Computed values

With HSE06+D3(BJ), we obtain for LuHI (R-3m) (remark: doubtful: the average over energy may be far from the value at the Fermi level itself, and can even change the other way) an average DOS within approximately ±0.2 eV of the Fermi level of 0.111 states/eV per atom.
In experiments on Fe2Na2OSe2 (I4/mmm), the ordered moment is 3 μB (powder, for Fe, 57Fe Mössbauer hyperfine field extrapolated to 0 K). With LDA, we obtain for Fe2Na2OSe2 (I4/mmm) an average DOS within approximately ±0.2 eV of the Fermi level of 0.799 states/eV per atom, an electron spin polarization in an energy window around EF of -44.64 % and a maximum site-projected spin moment of 3.196 Bohr magnetons.
Calculations on AlNi2Fe2 (R-3m) with PBEsol+SOC yield an average DOS within approximately ±0.2 eV of the Fermi level of 1.033 states/eV per atom, a maximum site-projected spin moment of 2.454 Bohr magnetons and a maximum absolute site-resolved orbital moment m_orb of 0.052 Bohr magnetons.
Calculations on InAuTe4 (C2/m) (+3% (001) biaxial strain, out-of-plane dimension fixed) with GGA-PBEsol yield an average DOS within approximately ±0.2 eV of the Fermi level of 0.539 states/eV per atom, a strain-induced change in total energy of 20.60 meV per atom and a direction-averaged in-plane stress σip (positive for tension) of 3.559 GPa.
Calculations on AlCuOs (P4/nmm) with r²SCAN yield an average DOS within approximately ±0.2 eV of the Fermi level of 0.480 states/eV per atom.
With GGA-PBEsol, we obtain for Al2RuW (Amm2) an average DOS within approximately ±0.2 eV of the Fermi level of 0.723 states/eV per atom.
Calculations on AuZr2B2 (Cmmm) with r2SCAN+SOC yield an average DOS within approximately ±0.2 eV of the Fermi level of 0.469 states/eV per atom.
With GGA-PBEsol, we obtain for GaAuCaBa (R3m) an average DOS within approximately ±0.2 eV of the Fermi level of 0.662 states/eV per atom, a GH of 11.47 GPa, a VRH-averaged elastic modulus E of 29.21 GPa, an elastic tensor component C11 of 64.38 GPa, an elastic tensor component C12 of 22.28 GPa and an elastic tensor component C13 of 13.72 GPa.
Calculations on Sn2AgMgSr (I-4m2) (uniaxially strained by +1.5% along [001]) with AM05 yield an average DOS within approximately ±0.2 eV of the Fermi level of 0.221 states/eV per atom, a strain-induced change in total energy of 1.327 meV per atom and an applied uniaxial stress (σ > 0 for tension) of 1.077 GPa.
With HISS, we obtain for MAX-phase GaNb2C ((0001) plane strained biaxially by -0.75%) an average DOS within approximately ±0.2 eV of the Fermi level of 0.312 states/eV per atom, a strain-induced change in total energy of 1.639 meV per atom and a direction-averaged in-plane stress σip (positive for tension) of -2.736 GPa.
With PBEsol+SOC, we obtain for Ir2RhSc (P4/mmm) an average DOS within approximately ±0.2 eV of the Fermi level of 1.008 states/eV per atom.
Calculations on In2AuSrGe (I4mm) with OFR2 yield an average DOS within approximately ±0.2 eV of the Fermi level of 0.247 states/eV per atom.
Calculations on CoHf5 (P4/mmm) with HISS yield an average DOS within approximately ±0.2 eV of the Fermi level of 0.760 states/eV per atom, a GH of 56.16 GPa, a VRH-averaged elastic modulus E of 146.2 GPa, an elastic tensor component C11 of 190.7 GPa, an elastic tensor component C12 of 90.26 GPa and an elastic tensor component C13 of 97.74 GPa.
With HSE, we obtain for ScGeSb (P4/nmm) an average DOS within approximately ±0.2 eV of the Fermi level of 0.492 states/eV per atom, a GH of 58.95 GPa, a VRH-averaged elastic modulus E of 143.1 GPa, an elastic tensor component C11 of 157.9 GPa, an elastic tensor component C12 of 48.20 GPa and an elastic tensor component C13 of 45.89 GPa.
With HSE03, we obtain for Hf4N (Pm-3m) (uniaxially strained by -1.5% along [001]) an average DOS within approximately ±0.2 eV of the Fermi level of 0.819 states/eV per atom, a strain-induced change in total energy of 2.354 meV per atom and an applied uniaxial stress (σ > 0 for tension) of -2.793 GPa.
With HISS, we obtain for Ga2ZnMgSr (I-4m2) ((110) plane strained biaxially by -0.75%) an average DOS within approximately ±0.2 eV of the Fermi level of 0.359 states/eV per atom, a strain-induced change in total energy of 0.727 meV per atom and a direction-averaged in-plane stress σip (positive for tension) of -0.780 GPa.
Calculations on MgNbPt2 (P4/mmm) with SCAN+rVV10 yield an average DOS within approximately ±0.2 eV of the Fermi level of 0.338 states/eV per atom and a mean Fermi velocity ⟨vF⟩ of 6.603 10⁵ m/s.
With r2SCAN+rVV10, we obtain for Au2NiSc3 (P4/mmm) an average DOS within approximately ±0.2 eV of the Fermi level of 0.648 states/eV per atom.
Calculations on W2Nb2CN (I-4m2) with GGA-PBEsol yield an average DOS within approximately ±0.2 eV of the Fermi level of 0.397 states/eV per atom, a GH of 168.5 GPa, a VRH-averaged elastic modulus E of 426.3 GPa, an elastic tensor component C11 of 642.3 GPa, an elastic tensor component C12 of 127.4 GPa and an elastic tensor component C13 of 186.2 GPa.
With r2SCAN+SOC, we obtain for Pb2Mg4BaSi (P4/mmm) an average DOS within approximately ±0.2 eV of the Fermi level of 0.271 states/eV per atom.
Calculations on Zn5S2Se3 (R-3m) with BLYP yield an average DOS within approximately ±0.2 eV of the Fermi level of 0.278 states/eV per atom.
With optB88-vdW, we obtain for Ta3Rh5 (Cmmm) (+0.8% biaxial strain in the (001) plane) an average DOS within approximately ±0.2 eV of the Fermi level of 0.791 states/eV per atom.
Calculations on Zr2AuAg (Cmmm) with r2SCAN+rVV10 yield an average DOS within approximately ±0.2 eV of the Fermi level of 0.981 states/eV per atom and a mean Fermi velocity ⟨vF⟩ of 5.210 10⁵ m/s.
Calculations on RuCo3Al4 (P4/mmm) with LDA yield an average DOS within approximately ±0.2 eV of the Fermi level of 0.382 states/eV per atom.